[PET-OMat-S (machine-learned potential)] TiMoGe in P3m1, No. 156: enthalpy of formation = 0.00 eV per atom
[PBE] B2 ZrRu in Pm-3m, -3% biaxial strain in the (001) plane (remark: doubtful): average vF = 5.940 10⁵ m/s
[PBEsol] TlBiTe2 in R-3m, No. 166: cell length a = 4.502 Å, unit-cell edge length c = 23.09 Å, D_calc = 8.220 g/cc, avg. NN distance rNN = 3.189 Å; vs observed: a = 4.526, c = 23.12 Å (X-ray diffraction), density 8.06 g/cm³
[HSE06@PBE] BeZnSe2 in R3m: theoretical minimum direct band gap = 3.396 eV
[r2SCAN] TiMo3 in Cmmm: K0 = 225 GPa
[LDA] NiCuSn in P3m1: enthalpy of formation = 0.34 eV per atom
[PBEsol] fluorite-type SrCl2 in Fm-3m, at 3 GPa: lowest Γ-point phonon frequency excluding acoustic modes (imaginary reported as negative) = 167.3 1/cm, isotropic average of the lattice thermal conductivity tensor at room temperature = 4.982 W m⁻¹ K⁻¹, mean phonon thermal conductivity κph at room temperature, excluding phonon-isotope scattering = 5.043 W m⁻¹ K⁻¹; vs observed: SrCl2 (Fm-3m) at ambient pressure: thermal conductivity 2.3 W/(m K) (300 K)
[LAK] Li2IrGa in F-43m: average volume per atom = 13.5 Å³ per atom; vs observed: Li2IrGa (Fm-3m): volume 13.77 Å³/atom (diffraction)
[revPBE] CaCd2P2 in P-3m1, No. 164: directionally averaged hole effective mass (harmonic mean) = 0.198 m0
[PBEsol] GaScN2 in R3m: lowest Γ-point phonon frequency excluding acoustic modes (imaginary reported as negative) = 123.1 1/cm
[PBEsol] GaAlN2 in P3m1, No. 156, +1% biaxial strain in the (11-20) plane: K0 = 185 GPa
[PBE] wurtzite ZnS in P63mc: average volume per atom = 20.2 Å³ per atom; vs observed: volume 19.81 Å³/atom (diffraction)
[MACE-MPA-0 (machine-learned potential)] C11b Ti2Pd, +1.5% biaxial strain in the (001) plane: strain energy per atom = 3.359 meV per atom, mean in-plane stress (negative in compression) = 2.248 GPa
[PBEsol] TiAl2 in Cmmm: average volume per atom = 15.6 Å³ per atom; vs observed: volume 16.09 Å³/atom (diffraction)
[PET-OMAD-S (machine-learned potential)] WVN in P4/nmm, No. 129: lowest Γ-point phonon frequency excluding acoustic modes (imaginary reported as negative) = 112.4 1/cm
[r2SCAN] zinc-blende CdS in F-43m, No. 216, at 8 GPa: average volume per atom = 22.8 Å³ per atom; vs observed: CdS (F-43m) at ambient pressure: volume 24.81 Å³/atom (diffraction)